| compound | symmetry | system | functional | remark | result | measured |
|---|---|---|---|---|---|---|
| NiAl2B6 | C2/m | - | PW91 | - | density of states within about 0.2 eV of the Fermi energy 0.220 states/eV per atom | - |
| AuGa2 | P-3m1 | - | AM05 | - | density of states within about 0.2 eV of the Fermi energy 0.289 states/eV per atom | - |
| Pd2InP | Pmn2_1 | - | r2SCAN | - | density of states within about 0.2 eV of the Fermi energy 0.259 states/eV per atom | - |
| TaWRe | Amm2 | - | LDA | - | density of states within about 0.2 eV of the Fermi energy 0.522 states/eV per atom | - |
| TaC | F-43m | - | WC+SOC | - | density of states within about 0.2 eV of the Fermi energy 0.377 states/eV per atom; average electron speed at the Fermi level 6.650 10⁵ m/s | - |
| NaTiO2 | R3m | - | LAK | - | density of states within about 0.2 eV of the Fermi energy 0.491 states/eV per atom; average electron speed at the Fermi level 3.144 10⁵ m/s | - |
| AgGaSeTe | P4mm | - | PBEsol | doubtful | density of states within about 0.2 eV of the Fermi energy 0.542 states/eV per atom | - |
| TiSi | Cmmm | - | PBEsol | - | density of states within about 0.2 eV of the Fermi energy 0.537 states/eV per atom | - |
| L12 Fe3Ni | Pm-3m | - | SCAN | - | density of states within about 0.2 eV of the Fermi energy 0.948 states/eV per atom; average electron speed at the Fermi level 3.375 10⁵ m/s; spin polarization around the Fermi energy -71.54 %; highest spin moment of any atom 2.707 μB | - |
| C1b MnPtSn | - | -2% biaxial strain in the (111) plane | PBE | - | density of states within about 0.2 eV of the Fermi energy 0.589 states/eV per atom; average electron speed at the Fermi level 5.125 10⁵ m/s; spin polarization around the Fermi energy -16.70 %; highest spin moment of any atom 3.588 μB | unstrained MnPtSn (cubic half-Heusler, F-43m): ordered moment = 3.52 μB (for Mn, 2 K, powder neutron diffraction) |
| SnZr3Ge4 | P-43m | - | PBEsol | doubtful | density of states within about 0.2 eV of the Fermi energy 0.305 states/eV per atom | - |
| ordered Zr0.4Ti0.6N | R-3m | at 3 GPa | BLYP | - | density of states within about 0.2 eV of the Fermi energy 0.395 states/eV per atom | - |
| Ta4Mo2RuCo | R-3m | +1% biaxial strain in the (0001) plane | PBE | - | density of states within about 0.2 eV of the Fermi energy 0.450 states/eV per atom; spin polarization around the Fermi energy 45.04 %; highest spin moment of any atom 1.102 μB | - |
| rutile-type WO2 | - | - | PW91+SOC | - | density of states within about 0.2 eV of the Fermi energy 0.255 states/eV per atom | - |
| ordered Mg0.5Zn0.5Se | P4/mmm | +2.25% shear strain between [110] and [001] | PBEsol | doubtful | density of states within about 0.2 eV of the Fermi energy 0.108 states/eV per atom | - |
| Y2Ni3PCl | R3m | - | MS2 | - | density of states within about 0.2 eV of the Fermi energy 0.494 states/eV per atom | - |